Computed values

compound & symmetry & case & method & remark & result & lab value \\
\hline
BaSrAl8 & Cmmm & -0.8% uniaxial strain along [100] & PBE & - & cell volume per atom 22.9 Å3/atom & - \\
WMo3N2 & Imm2 & - & PET-OMAD-S (machine-learned potential) & - & energy relative to the Pmm2 ordering -8.266 meV atom⁻¹ & - \\
La$_{3}$V$_{5}$SnO$_{14}$ & C2 & - & PBE+U & - & a-axis lattice constant 14.76 Å; lattice parameter b 8.146 Å; c lattice constant 5.409 Å; β (conventional cell) 92.50 ° & - \\
PdTe2 & P-3m1 & -3% biaxial strain in the (0001) plane, other dimensions held & PET-OMAD-S (machine-learned potential) & - & E$_{strain}$ 26.33 meV atom⁻¹; average in-plane stress (σ$_{xx}$ + σ$_{yy}$)/2 (tensile > 0) -6.142 GPa & - \\
BiOCl & - & 2D sheet & r²SCAN & - & ionisation energy 7.60 eV & - \\
rock-salt HfN & Fm-3m & -1.6% biaxial strain in the (001) plane & PBE & - & density of states N(E) averaged over approximately E$_{F}$ ± 0.2 eV 0.301 states/eV per atom; mean Fermi speed 10.82 10⁵ m/s; E$_{strain}$ 13.13 meV atom⁻¹; average in-plane stress (σ$_{xx}$ + σ$_{yy}$)/2 (tensile > 0) -11.67 GPa & - \\
Na$_{5}$Cl$_{3}$I$_{2}$ & C2/m & - & PBE & - & distance from sodium to the closest atom in its first coordination shell 2.791 Å; maximum first-shell bond length around sodium 3.285 Å & - \\
FePtPdNi & Pmmm & - & MACE-MPA-0 (machine-learned potential) & - & G$_{VRH}$ 83.23 GPa; VRH Young's modulus 218.3 GPa; ν (Hill average) 0.312; longitudinal sound velocity v$_{l}$ (polycrystalline) 4.912 km/s; S-wave velocity of the polycrystalline material 2.570 km/s; Debye temperature (elastic) 357.6 K & - \\
BVO4 & I-4 & +1.6% uniaxial strain along [110], other dimensions held & PBEsol & - & CBM effective mass 2.56 m_0 & - \\
SnSiO$_{4}$ & P$\bar{3}$m1 & - & rigid-ion Morse (force field) & - & bulk modulus K 92 GPa & - \\
VTaGe2Si2 & C2 & - & PBEsol & - & average of the 14 shortest interatomic distances from the V site 2.849 Å & - \\
PdPt$_{2}$Te$_{3}$ & Cmc2$_{1}$ & (001) biaxial strain, ε = +1% & PBE & - & density of states N(E) averaged over approximately E$_{F}$ ± 0.4 eV 0.570 states/eV per atom; average in-plane stress (σ$_{xx}$ + σ$_{yy}$)/2 (tensile > 0) 1.673 GPa & - \\
IrNiCuAl$_{3}$ & Cmcm & in the CoNiCuAl$_{3}$ lattice & PBEsol & - & theoretical band gap 0.00 eV & - \\
FePd & Pm$\bar{3}$m & - & PET-OMat-S (machine-learned potential) & not the ground state & C11 80.64 GPa; C12 191.7 GPa; C44 77.27 GPa & - \\
ZrCr$_{4}$Nb$_{3}$N$_{8}$ & R3m & at a pressure of 10 GPa & LDA & - & cell volume per atom 9.1 Å3/atom & - \\
Mn$_{3}$GaN & Pm$\bar{3}$m & - & PBEsol & - & density of states N(E) averaged over approximately E$_{F}$ ± 0.2 eV 0.668 states/eV per atom; spin polarisation near the Fermi level -27.95 %; G$_{VRH}$ 150.6 GPa; VRH Young's modulus 379.1 GPa; C11 520.5 GPa; C12 132.7 GPa & - \\
Pb$_{7}$SiC$_{8}$ & P3m1 & - & optB88-vdW & - & cell volume per atom 18.2 Å3/atom & - \\
HgZnCl4 & - & sheet & PBE+D3 & - & E$_{vac}$ − E$_{CBM}$ 5.02 eV & - \\
NaCl-type MoN & - & - & PBEsol & - & density ρ 9.218 g/cm3; nearest-neighbor distance averaged over all atoms 2.148 Å; a-axis lattice constant 4.295 Å; average of the 6 shortest interatomic distances from the Mo site 2.148 Å & MoN (B1, Fm-3m): a = 4.25 Å (film, approximate, from (200) spacing, ion beam deposited); MoN (phase not stated): density = 9180 kg/m³ \\
GaAl3Sb4 & Pmm2 & at 2 GPa & PBEsol & - & maximum first-shell bond length around aluminum 2.831 Å; ΔV/V -5.852 % & - \\
Ca$_{2}$TiVO$_{6}$ & P4/mmm & - & PET-OMat-S (machine-learned potential) & - & cell volume per atom 11.6 Å3/atom & - \\
MgCd$_{2}$ZnTe$_{4}$ & I$\bar{4}$ & (001) biaxial strain, ε = +1% & PBE & - & hole effective mass m$_{h}$* harmonically averaged over directions 0.219 m_0; E$_{strain}$ 0.766 meV atom⁻¹; average in-plane stress (σ$_{xx}$ + σ$_{yy}$)/2 (tensile > 0) 0.408 GPa & - \\
ZnTe & P6$_{3}$mc & (0001) biaxial strain, ε = +2% & PBEsol & - & cell volume per atom 28.8 Å3/atom & unstrained ZnTe (F-43m): volume = 28.22 Å³/atom (diffraction) \\
Cs$_{3}$HBr$_{2}$ & P$\bar{6}$m2 & - & LDA & - & CBM effective mass 0.38 m_0 & - \\
cubic perovskite BaZrO$_{3}$ & - & -2.4% axial strain in the [110] direction & PBE & - & CBM effective mass 0.49 m_0 & - \\
tetragonal SrC2 & I4/mmm & - & PBE & - & a-axis lattice constant 4.118 Å; c lattice constant 6.806 Å; density ρ 3.212 g/cm3; nearest-neighbor distance averaged over all atoms 1.765 Å & a = 4.121, c = 6.755 Å (tetragonal, CaC2 type), density = 3.2 g/cm³ (tetragonal) \\
YRu$_{4}$Al$_{8}$ & I4/mmm & - & PBE & doubtful: it includes the strain energy of another functional's geometry & E$_{f}$ -0.54 eV/atom & - \\
Sr2HfGeO6 & Fm-3m & - & PBEsol & - & cell volume per atom 12.2 Å3/atom & - \\
SiGe & Pmm2 & (001) biaxial strain, ε = +3% & rev-vdW-DF2 & doubtful & E$_{strain}$ 15.92 meV atom⁻¹ & - \\
WMo$_{3}$S$_{8}$ & Pmm2 & (010) biaxial strain, ε = -2.4% & PBE+D3(BJ) & - & a-axis lattice constant 3.074 Å; lattice parameter b 12.19 Å; c lattice constant 5.324 Å; density ρ 6.064 g/cm3; nearest-neighbor distance averaged over all atoms 2.385 Å; distance from tungsten to the closest atom in its first coordination shell 2.386 Å & - \\
AgCuPdSn & Pm & (100) biaxial strain, ε = -2.4% & PBEsol & - & cell volume per atom 15.6 Å3/atom & - \\
ScCdInO$_{4}$ & R3m & - & PBE & - & cell volume per atom 14.3 Å3/atom & - \\